## Hf2V3Mo2 in R-3m
HSE06 hybrid DFT results
remark: doubtful: this method may have relaxed the cell to another structure than the given one
average volume per atom: 16 Å³ per atom

## CaCu4P2 in R-3m
vdW-DF3-opt2 results
average volume per atom: 15 Å³ per atom

## CoPd3Ni4 in I4/mmm
HISS results
average volume per atom: 13 Å³ per atom

## Ti3MoAl2 in P4/mmm
revTPSS results
average volume per atom: 16 Å³ per atom

## TiAl3Cu12 in Fmm2
PET-OMAD-S (machine-learned potential) results
average volume per atom: 12 Å³ per atom

## Al5GaN5As in P1
r2SCAN meta-GGA results
average volume per atom: 12 Å³ per atom

## In5BAs4Sb2 in P3m1
r2SCAN+SOC results
average volume per atom: 28 Å³ per atom

## Ga5Al3Te3Se5 in P3m1, at 1 GPa
r2SCAN+D3(BJ) results
average volume per atom: 26 Å³ per atom

## C8H18N2Te4 in C2/m
r2SCAN+D3(BJ) results
average volume per atom: 14 Å³ per atom

## LiBSe2 in I-42d
HSE06 hybrid DFT results
average volume per atom: 18 Å³ per atom

## cubic TiS2
GGA-PBEsol results
average volume per atom: 19 Å³ per atom
expt.: TiS2 (C2/m): volume = 39.12 Å³/atom (diffraction)

## BaSrCo4P8 in P4/mmm
GGA-PBEsol results
average volume per atom: 17 Å³ per atom

## MnGaAl in P42/mmc
GGA-PBEsol results
average volume per atom: 16 Å³ per atom

## UCo5Si3 in P4/mmm, (001)-plane biaxial strain: +2.25%
GGA-PBEsol results
average volume per atom: 13 Å³ per atom

## CoPd in R-3m, at a pressure of 6 GPa
MEAM (force field) results
average volume per atom: 13 Å³ per atom

## Y2S2Te in P-3m1
HSE06 hybrid DFT results
average volume per atom: 26 Å³ per atom